Simulation summary

We ran GGA-PBEsol on α-LiH2N (I-4) (at 4 GPa) and found that its static k value is 6.2.
As measured, HfSiO4 (I41/amd) at ambient pressure has a static permittivity of 9.71 (powder, LCR meter at 1 MHz). When hafnium silicate (Cmmm) (at 1.5 GPa) is calculated with GGA-PBEsol, the static k value is 21.3.